First-principles data

[AM05] monoclinic CrS: average volume per atom = 13 A^3/atom; vs lab value: CrS (P63/mmc): volume 14.81 Å³/atom (diffraction)
[RPBE] Na2IrO3 in C2/m: a-axis length = 5.590 angstrom, cell parameter along the b axis = 9.670 angstrom, lattice constant c = 5.737 angstrom, beta = 109.46 °; vs lab value: a = 5.427, b = 9.395, c = 5.614 Å (monoclinic honeycomb, single crystal, x-ray diffraction, on the paper's own axes)
[rVV10] Ir: total magnetic moment per atom = 0.0 μB/atom
[RPBE] half-Heusler ErPdSb: a-axis length = 6.622 angstrom; vs lab value: a = 6.472 Å (single crystal, single-crystal X-ray diffraction)
[LAK] cubic perovskite CaTiO₃: average volume per atom = 12 A^3/atom; vs lab value: CaTiO3 (Pnma): volume 11.18 Å³/atom (298 K, diffraction)
[r2SCAN+rVV10] rock-salt NaI: B0 = 19 GPa; vs lab value: bulk modulus 15.1 GPa (piston volume)
[LAK] c-BAs: average volume per atom = 14 A^3/atom; vs lab value: volume 13.63 Å³/atom (diffraction)
[MS2] orthorhombic α-CuSCN: enthalpy of formation = 0.3 eV per atom